Calculated properties

Calculations on Hf3Rh6Zn2Ga (space group Immm, no. 71) (at 10 gigapascals) with r2SCAN yield a lowest zone-centre optic mode frequency (negative when imaginary) of 91.23 cm-1.
Calculations on Sn2Ge3SiN8 (space group R3m) (+1.5% uniaxial strain along [0001]) with PBEsol yield a V/N of 11 Å³ per atom.
Calculations on HfZrTiN3 (space group P-6m2) with PBEsol yield a c33 of 579.6 GPa, a c44 of 105.8 GPa, a Poisson's ratio νH in the Hill approximation of 0.265, an isotropic aggregate VP of 7.205 km s⁻¹, a transverse sound velocity vt of the polycrystalline aggregate of 4.075 km s⁻¹ and an elastic-constant Debye temperature TD of 609.3 K.
With rVV10, we obtain for In2Bi2Se5 (space group P-3m1, no. 164) ((0001) plane strained biaxially by -1.5%) a total energy per atom referenced to zero strain of 3.126 meV/atom and an average in-plane stress (tensile positive) of -1.101 GPa.
With optPBE-vdW, we obtain for HfZrSnTe6 (space group P3m1, no. 156) a formation energy per atom of -0.6 eV per atom.
With PBEsol, we obtain for Na2CdZn3AlGaO8 (space group P1) a VRH shear modulus G of 35.83 GPa, a modulus of elasticity (Hill average) of 96.85 GPa, a Poisson's ratio νH in the Hill approximation of 0.351, an isotropic aggregate VP of 5.740 km s⁻¹ and a transverse sound velocity vt of the polycrystalline aggregate of 2.748 km s⁻¹.
With LDA, we obtain for SrMgCuSi2 (space group I-4m2, no. 119) an average DOS within approximately ±0.2 eV of the Fermi level of 0.234 states/eV per atom.
With HSE06, we obtain for Ti6Al2O (space group Fm-3m) an isotropic aggregate VP of 7.475 km s⁻¹, a transverse sound velocity vt of the polycrystalline aggregate of 4.116 km s⁻¹ and an elastic-constant Debye temperature TD of 555.6 K.
With PBEsol, we obtain for HgGaAlS3Se (space group P1, no. 1) (remark: without LO-TO splitting) a highest-frequency Γ mode without LO–TO splitting of 435 cm-1.
Calculations on ZrSi2O6 (space group P-31m) with PBEsol yield a formation energy per atom of -3.0 eV per atom.
With SevenNet-0 (machine-learned potential), we obtain for YScAl2N4 (space group R3m, no. 160) ((10-10) plane strained biaxially by -1.6%) a V/N of 11 Å³ per atom.
Calculations on LaWF6 (space group Fm-3m, no. 225) with HSE06 yield an average DOS within approximately ±0.2 eV of the Fermi level of 1.619 states/eV per atom.
Calculations on AuPd3In2 (space group Amm2, no. 38) with PBEsol yield a compression modulus of 152 GPa.
With LDA+U, we obtain for Ba2V2Se2OF2 (space group I4/mmm, no. 139) (uniaxial strain ∥ [100]: +1.5%) (remark: not the ground state) a largest local spin magnetic moment μ_spin of 2.563 μB.
Calculations on Ca3CdO4 (space group Pmmm, no. 47) ((001) plane strained biaxially by -1%) with PBEsol yield a lowest zone-centre optic mode frequency (negative when imaginary) of 106.2 cm-1, a one-third of the trace of the high-frequency dielectric tensor of 4.356 and a mean long-wavelength refractive index of 2.087.
With PBEsol+DMFT, we obtain for MnO (space group R3m, no. 160) (at the lattice parameters of CoO) a max. long-lived d moment (PM state) of 4.677 μB and a largest instantaneous d-shell moment m_inst of 4.711 μB.
Calculations on TaMoSi (space group Ima2, no. 46) with PET-MAD-S 1.6 (machine-learned potential) (remark: without LO-TO splitting) yield a highest-frequency Γ mode without LO–TO splitting of 433 cm-1.
With HSE06, we obtain for delafossite CuAlO2 (space group R-3m) (+3% biaxial strain in the (10-10) plane) a calculated minimum vertical band gap of 3.978 eV.
With HSE06+BSE, we obtain for SrO2 (space group C2/c, no. 15) ((001) plane strained biaxially by -0.75%) a binding energy of the lowest zero-momentum exciton of 2.478 eV, an energy of the first bright exciton of 4.686 eV and a n(589 nm) with excitonic effects of 1.837.
Calculations on Ga2Se2Te (space group I41md) (-3% uniaxial strain along [001], other dimensions held) with MGGAC yield a calculated minimum vertical band gap of 2.853 eV.
With rVV10, we obtain for Hf4S5Te3 (space group Pm) (+0.8% uniaxial strain along [100]) a V/N of 26 Å³ per atom.
Calculations on MgTe (space group R3m, no. 160) with PET-OMat-S (machine-learned potential) yield an average κL at 300 K of 10.42 W/(m·K), a κph(300 K) perpendicular to the c axis of 10.47 W/(m·K), a c-axis phonon thermal conductivity κph at T = 300 K of 10.31 W/(m·K) and an average lattice thermal conductivity of the isotopically pure crystal at 300 K of 10.79 W/(m·K).
With r2SCAN, we obtain for BeMgCd2Se4 (space group P-42m, no. 111) a calculated energy band gap of 2.0 eV.
Calculations on ZrWNb2N4 (space group P3m1, no. 156) with MACE-MPA-0 (machine-learned potential) yield a VRH shear modulus G of 131.4 GPa, a modulus of elasticity (Hill average) of 342.7 GPa, a c11 of 461.7 GPa, a c12 of 183.0 GPa, a c13 of 220.1 GPa and a c33 of 456.7 GPa.
Calculations on Ti2NiAg (space group Fm-3m, no. 225) (at the lattice parameters of Sc2NiAg) with PBEsol yield a net magnetic moment μ of 0.4 μ_B/atom.
Calculations on Ta3Mo (space group Immm) with SevenNet-0 (machine-learned potential) yield a V/N of 18 Å³ per atom.
With SevenNet-0+D3(BJ) (machine-learned potential), we obtain for Al4GeSiO10 (space group Amm2, no. 38) (remark: without LO-TO splitting) a highest-frequency Γ mode without LO–TO splitting of 930 cm-1.
Calculations on CdAt2 (space group P42/nmc, no. 137) with RS-DDH yield a calculated minimum vertical band gap of 2.557 eV.
Calculations on zircon-type ScVO4 (space group I41/amd, no. 141) with r2SCAN0 yield a calculated minimum vertical band gap of 5.285 eV. Measurements on it find an optical gap of 3.49 eV (77 K, lowest band of the luminescence excitation spectrum).
Calculations on La4Sn3PbO4 (space group I4mm, no. 107) with rev-vdW-DF2 (remark: doubtful) yield an average DOS within approximately ±0.4 eV of the Fermi level of 0.325 states/eV per atom.
With HSE06, we obtain for TiPt2O6 (space group P-31m) a calculated energy band gap of 2.2 eV.
With HSE03, we obtain for ordered BaS0.25Se0.75 (space group P4/mmm, no. 123) (remark: without LO-TO splitting) a highest-frequency Γ mode without LO–TO splitting of 194 cm-1.